When Ba1 Gd2 O5 Zn1 (No. 62) is calculated with PBE, the V/N is 14.6 Å^3/atom. As measured, it has a volume of 14.36 Å³/atom (diffraction).

When gamma-CuI (No. 216) is calculated with revTPSS, the V/N is 26.9 Å^3/atom. As measured, it has a volume of 29.08 Å³/atom (diffraction).

We ran r2SCAN0 on defect chalcopyrite ZnGa2Se4 (No. 82) and found that its V/N is 24.0 Å^3/atom.

When ferrite (Fe) is calculated with RPBE, the V/N is 11.7 Å^3/atom. As measured, Fe (Im-3m) has a volume of 11.78 Å³/atom (diffraction).

We ran revPBE on Co1 S2 (No. 205) and found that its V/N is 14.2 Å^3/atom. Experimentally, it has a volume of 14.16 Å³/atom (295 K, diffraction).

We ran B3LYP on H1 K1 O1 (No. 14) and found that its V/N is 14.8 Å^3/atom. When H1 K1 O1 (P21/c) is measured, the volume is 14.04 Å³/atom (diffraction).

When buetschliite (K2Ca(CO3)2) is calculated with HSEsol, the V/N is 13.4 Å^3/atom. In experiments on K2Ca(CO3)2 (R-3m), the volume is 13.80 Å³/atom (diffraction).

When oldhamite (CaS) is calculated with PBE+D3, the V/N is 22.4 Å^3/atom. In the lab, CaS (Fm-3m) shows a volume of 23.03 Å³/atom (diffraction).

When kagome-staircase Ni3V2O8 is calculated with revPBE, the V/N is 11.1 Å^3/atom. Measurements on it find a volume of 10.70 Å³/atom (diffraction).

We ran PBEsol on C14 TiCr2 and found that its V/N is 13.0 Å^3/atom. In experiments on TiCr2 (P63/mmc), the volume is 14.05 Å³/atom (diffraction).

We ran MS2 on C1 Re2 (No. 194) and found that its V/N is 11.4 Å^3/atom.

We ran MS2 on K1 S4 Si1 Yb1 (No. 4) and found that its V/N is 24.6 Å^3/atom. As measured, it has a volume of 24.10 Å³/atom (298 K, diffraction).

We ran r2SCAN on cubic Laves phase GdPt2 and found that its V/N is 18.9 Å^3/atom. As measured, it has a volume of 18.54 Å³/atom (diffraction).

We ran vdW-DF-cx on A15 Ti3Ir and found that its V/N is 15.2 Å^3/atom. When it is measured, the volume is 15.71 Å³/atom (diffraction).

When linnaeite (Co3S4) is calculated with LDA, the V/N is 13.3 Å^3/atom. As measured, it has a volume of 14.84 Å³/atom (diffraction).

When NiCr2O4 (Fd-3m) is calculated with PBE, the V/N is 10.3 Å^3/atom. As measured, it has a volume of 10.24 Å³/atom (302 K, diffraction).